Computed values

Within LDA, SnSiC2 (space group P3m1) (remark: doubtful: it includes the strain energy of another functional's geometry) is found to have a formation energy of 0.45 eV per atom.
Within GGA-PBE, Li6O2ClI (space group P4/mmm) is found to have a formation energy of -1.69 eV per atom.
In2GaN2Sb (space group P3m1) was studied in PET-OMAD-S (machine-learned potential), where its formation energy equals -0.03 eV per atom.
Within r²SCAN, RhCo (space group P3m1) (remark: not the ground state; doubtful: it includes the strain energy of another functional's geometry) is found to have a formation energy of 0.05 eV per atom.
Within PET-OMat-S (machine-learned potential), LuSBr (space group Pmmn) (remark: doubtful: it includes the strain energy of another functional's geometry) is found to have a formation energy of -2.07 eV per atom.
Within GGA-PBEsol, chalcopyrite copper gallium selenide (space group I-42d) is found to have a formation energy of -0.46 eV per atom. Experimentally, it has a formation enthalpy of -316.6 kJ/mol.
Th2N2Se (space group I4/mmm) was studied in SevenNet-0+D3(BJ) (machine-learned potential), where its formation energy equals -2.00 eV per atom.
RhPtAl2 (space group P4/mmm) was studied in GGA-PBEsol, where its formation energy equals -0.99 eV per atom.
LiLaRu2O6 (space group P4/mmm) was studied in GGA-PBEsol, where its formation energy equals -1.75 eV per atom.
HfZr2NbO8 (space group Pmm2) was studied in GGA-PBE (remark: doubtful: it includes the strain energy of another functional's geometry), where its formation energy equals -3.14 eV per atom.
Within r2SCAN+rVV10, AlBN2 (space group P3m1) (remark: doubtful: it includes the strain energy of another functional's geometry) is found to have a formation energy of -0.79 eV per atom.
Within PBE+U, Na2VO3F (space group Pnma) is found to have a formation energy of -2.49 eV per atom.
Within GGA-PBEsol, Ta2I (space group C2/m) is found to have a formation energy of 0.38 eV per atom.
Ga4Al3P7 (space group R3m) (R3m order with 14% unlike pairs) was studied in LAK (remark: doubtful: it includes the strain energy of another functional's geometry), where its formation energy equals -0.66 eV per atom.
BiSbSe3 (space group R3m) was studied in MACE-MPA-0+D3(BJ) (machine-learned potential), where its formation energy equals -0.38 eV per atom.
InTe3 (space group R3m) was studied in GGA-PBEsol, where its formation energy equals -0.02 eV per atom.
Sr2HfPbO6 (space group Pmm2) was studied in GGA-PBEsol, where its formation energy equals -2.59 eV per atom.
NaH2Sb3O9 (space group P-1) was studied in GGA-PBE (remark: doubtful: it includes the strain energy of another functional's geometry), where its formation energy equals -1.22 eV per atom.
Within GGA-PBE, ZrTiCr2Fe2 (space group Amm2) is found to have a formation energy of -0.17 eV per atom.
ThNi2 (space group Fd-3m) was studied in MACE-MPA-0 (machine-learned potential), where its formation energy equals -0.35 eV per atom.
PtGe (space group P63/mmc) was studied in GGA-PBEsol (remark: doubtful: it includes the strain energy of another functional's geometry), where its formation energy equals -0.45 eV per atom. When PtGe (Pnma) is measured, the formation enthalpy is -91 kJ/mol (by direct synthesis calorimetry).
Within r²SCAN, VNi3Si8 (space group Cmmm) (remark: doubtful: it includes the strain energy of another functional's geometry) is found to have a formation energy of -0.21 eV per atom.
Within GGA-PBE, carborundum (SiC) (space group P63/mmc) is found to have a formation energy of 0.51 eV per atom. As measured, SiC (phase not stated) has a formation enthalpy of -65.3 kJ/mol (298 K).
SnGeSi2O8 (space group P321) (P321 ordered phase, 100% dissimilar pairs) was studied in r²SCAN (remark: doubtful: it includes the strain energy of another functional's geometry), where its formation energy equals -2.30 eV per atom.
Al5N2P2As (space group Cm) was studied in GGA-PBE, where its formation energy equals -0.69 eV per atom.
Within PBE+D3(BJ), SnReS2Se2 (space group P-6m2) is found to have a formation energy of -0.17 eV per atom.
Ga3ScO6 (space group R32) was studied in GGA-PBE (remark: doubtful: it includes the strain energy of another functional's geometry), where its formation energy equals -2.22 eV per atom.
InGa4N2Sb3 (space group R3m) was studied in r²SCAN (remark: doubtful: it includes the strain energy of another functional's geometry), where its formation energy equals 0.08 eV per atom.
Within r2SCAN+D3(BJ), TlGaSeTe (space group P3m1) (remark: doubtful: it includes the strain energy of another functional's geometry) is found to have a formation energy of -0.30 eV per atom.
Within GGA-PBEsol, Hf5TaC4 (space group P-3m1) is found to have a formation energy of -0.74 eV per atom.
Within GGA-PBEsol, InLaNb2O7 (space group I-4m2) is found to have a formation energy of -2.65 eV per atom.
Co4NiSi10 (space group Immm) was studied in GGA-PBE (remark: doubtful: it includes the strain energy of another functional's geometry), where its formation energy equals -0.45 eV per atom.